Crystal; Symmetry; Case; expt.; Theory; Result
cubic CaVO3; Pm-3m; at 12 GPa; -; r2SCAN; average volume per atom 10 Å³/atom
cubic Sr2HfSnO6; #225; pressurized to 2 GPa; -; optB88-vdW; calculated E_gap 4.0 eV
rhombohedral LaBiAl2O6; #155; under biaxial strain of +3% in the (0001) plane, other dimensions fixed; -; PBEsol; calculated minimum direct energy gap 2.523 eV
cubic BaSrZr2O6; #225; -; -; PBEsol; "density 5.811 g cm⁻³; average nearest-neighbor distance 2.252 Å; cell parameter a 8.317 Å; ⟨d⟩ from the Zr site to its 6 NNs 2.079 Å"
hexagonal WMoS4; #187; under biaxial strain of +2% in the (0001) plane, other dimensions fixed; -; PBE+D3(BJ); static dielectric constant ε0 12
hexagonal boron nitride; #187; initial symmetry P-6m2; BN (F-43m): volume = 5.91 Å³/atom (diffraction); GFN1-xTB (tight binding); average volume per atom 9 Å³/atom
A-site-ordered perovskite calcium copper titanate; -; -0.75% (001) biaxial strain; unstrained CaCu3Ti4O12 (perovskite-like, Im-3): ordered moment = 1 μB (powder, for Cu, neutron diffraction); PBE; "maximum local spin moment 0.559 μB; E_strained − E_unstrained 1.694 meV per atom; ⟨σ∥⟩ (tension positive) -3.156 GPa"
Ca4P2O; I4/mmm; +0.75% biaxial strain in the (110) plane; -; GLLB-SC; hole eff. mass (directional harmonic avg.) 0.524 m₀